DFT results

Q: What does DFT-r2SCAN give for Sn5MgCa (Cmmm)?
A: The volume is 27.9 Å³/atom.

Q: What does r2SCAN+rVV10 give for IrTeSe (P3m1)?
A: The volume is 22.0 Å³/atom.

Task: estimate the DFT-r2SCAN result for InHf6N (R-3).
Answer: volume 19.6 Å³/atom

Q: What does DFT-r2SCAN give for In2Sr4N (I4_1/amd)?
A: The volume is 30.1 Å³/atom.

Q: What does DFT-r2SCAN give for AuAg4Y (F-43m)?
A: The volume is 19.2 Å³/atom.

Task: estimate the DFT-r2SCAN result for maghrebite (MgAl2(AsO4)2(OH)2·8H2O).
Answer: volume 8.5 Å³/atom
In the lab, it shows a volume of 8.80 Å³/atom (diffraction).

Task: estimate the r2SCAN+rVV10 result for UAg2Rb2Te4 (C2/m).
Answer: volume 33.1 Å³/atom

Task: estimate the r2SCAN+rVV10 result for NiBa2As2 (C2/m).
Answer: volume 27.2 Å³/atom

Q: What does r2SCAN+rVV10 give for ordered LiI0.5Br0.5 (P3m1)?
A: The volume is 28.2 Å³/atom.

Task: estimate the DFT-r2SCAN result for CuPd8Mo2 (C2/m).
Answer: volume 14.7 Å³/atom

Q: What does r2SCAN+U give for Cu5Li2Si4O14 (P-1)?
A: The volume is 10.8 Å³/atom.
Experiment gives it a volume of 10.82 Å³/atom (diffraction).

Q: What does r2SCAN+U give for TaCoSr2O6 (C2/m)?
A: The volume is 11.7 Å³/atom.